First-principles data

Calculations on a Sn_Al center in tetragonal Cu2GaAlTe4 in I-4 (1/4 substitution) with PET-OMat-S (machine-learned potential) yield a substitution energy of 1.2 eV.
With OFR2, we obtain for a (110)-oriented surface of cubic ScZrZn2 in Fm-3m (t_film = 7.0 Å) a density of states within about 0.2 eV of the Fermi level of 1.025 states/eV per atom.
Calculations on the (11-20) surface of CeGa2 in P6/mmm (6.3 Å film) with BLYP+SOC yield a net moment of 0.3 μB per atom.
Calculations on a (010)-oriented surface of orthorhombic TiMoAl2 in Imm2 (t_film = 8.4 Å) with HSE03 yield a density of states within about 0.2 eV of the Fermi level of 0.565 states/eV per atom.
Calculations on a (110) film of YMnAu4 (about 8 Å thick, with Cu for the outermost Au) with DFT (PBEsol) yield a work function of 3.9 eV.
With hybrid DFT (HSE06), we obtain for a Mn_Ti center in rhombohedral Ti2CAs in R-3m (1/14 substitution) (remark: doubtful: it includes the strain energy of another functional's geometry) a substitution energy of 3.8 eV.
Calculations on the (100) surface of CaMgGe in Pnma (7.4 Å film) with hybrid DFT (HSE06) yield a theoretical band gap of 0.2 eV.
Calculations on a Pb_Al center in tetragonal Rh3Al in P4/mbm (1/8 substitution) with DFT (r2SCAN) yield a substitution energy of 2.6 eV.
With DFT (PBEsol), we obtain for monoclinic Zr4Ir4SiGe3 in Pm a density of states within about 0.4 eV of the Fermi level of 0.543 states/eV per atom, a shear modulus (Hill average) of 103.1 GPa, a Young's modulus (Hill average) of 265.1 GPa, a highest zone-centre vibration of the computed cell of 388.6 cm⁻¹, an energy of mixing from ZrIrGe and ZrIrSi in the Pnma structure of -2.127 meV/atom and a Poisson's ratio (Hill average) of 0.286.
Calculations on rhombohedral Sr3CoIrO6 in R-3c with BEEF-vdW yield a density of states within about 0.4 eV of the Fermi level of 0.475 states/eV per atom, a spin polarisation near the Fermi level of -61.48 % and a largest spin moment on one atom of 2.594 μB. Experimentally, it has an ordered moment of 3.6 μB (for Co, 4 K, neutron powder diffraction).
With DFT (r2SCAN), we obtain for a neutral H_i center in tetragonal FeCo2PtN in P4/mmm (cell size N_atoms = 30) a density of states within about 0.4 eV of the Fermi level of 0.550 states/eV per atom, a spin polarisation near the Fermi level of -66.49 %, a net spin moment of the cell of 38.78 μB and a largest spin moment on one atom of 2.910 μB.
With DFT (LDA), we obtain for orthorhombic Co6GaAl5 in Cmmm (remark: doubtful: it includes the strain energy of another functional's geometry) an energy of formation of -0.6 eV per atom.
Calculations on a neutral Sc_Pd center (site 3 of 4) in tetragonal ScPd9Ag2 in P4/mmm (cell size N_atoms = 24) with r2SCAN+SOC yield a density of states within about 0.4 eV of the Fermi level of 0.635 states/eV per atom.
With SevenNet-0 (machine-learned potential), we obtain for a (100)-oriented surface of tetragonal Y5SnSe4 in I4/m (t_film = 13.7 Å) a surface energy of 0.7 J/m².
With HSE03, we obtain for a (100)-oriented surface of tetragonal HfCo4Ge6 in I-42m (t_film = 9.2 Å) a theoretical band gap of 0.0 eV.
With PBEsol+DMFT, we obtain for Mg4ZrNb3N8 in R-3m a largest lasting moment of a d shell in the paramagnet of 0.112 μB and a largest instantaneous moment of a d shell of 1.555 μB.
With DFT (r2SCAN), we obtain for rhombohedral IrPt2Sn4 in R-3m an energy of formation of -0.4 eV per atom.
With r2SCAN+D3(BJ), we obtain for a 2D sheet of trigonal InSbSe3 in P3m1 (2L) a cleavage energy of 0.3 J/m².
With hybrid DFT (HSE06), we obtain for a (11-20)-oriented surface of trigonal VWTaC3 in P3m1 (t_film = 4.6 Å) a work function of 4.4 eV.
With DD-r2SCANH, we obtain for ZrMoO5 in C2/c a theoretical widest gap near the Fermi level of 4.711 eV and a theoretical gap between filled and empty levels of 4.711 eV.
With r2SCAN+SOC, we obtain for a Li_Mg center in tetragonal SrMg4Y3 in P4/mmm (1/16 substitution) (remark: doubtful: it includes the strain energy of another functional's geometry) a substitution energy of 0.4 eV.
Calculations on a N_O center in triclinic Hg2OCl in P-1 (1/8 substitution) with r2SCAN+D4 yield a net spin moment of the cell of 1 μB and a largest spin moment on one atom of 0.763 μB.
With MS0, we obtain for the (0001) surface of La2Se3 in R-3c (6.5 Å film) an ionization potential of 4.5 eV.
Calculations on a (100)-oriented surface of tetragonal UCoP2 in P4/nmm (t_film = 3.6 Å) with DFT (PBEsol) yield a mean distance to the nearest neighbour of 2.314 Å, a distance between the film's outermost nuclei of 2.938 Å and a shortest distance between two atoms of 2.156 Å.